Computed values

SiSSe [#7] | LDA | theoretical band gap 2.05 eV
PtS2 [P-3m1] | r2SCAN (remark: doubtful: so small a gap may close between the k-points) | theoretical band gap 0.07 eV [measured: band gap 0.95 eV (layer-type structure)]
Bi2O2Se (bismuth oxyselenide) [#139] | B3LYP | theoretical band gap 1.53 eV
Ba2ZrSnO6 [#225] | HSE06@PBE | theoretical band gap 6.03 eV [measured: BaZr0.5Sn0.5O3 (alloy, Pm-3m): band gap 4.2 eV (UV-vis diffuse reflectance at room temperature)]